First-principles data

In the lab, unstrained LiZnNbO4 (P4322) shows a volume of 11.09 Å³/atom (diffraction). With PET-OMAD-S (machine-learned potential), we obtain for LiZnNbO4 (P4122) (-0.8% uniaxial strain along [001]) a volume of 11 Å³/atom.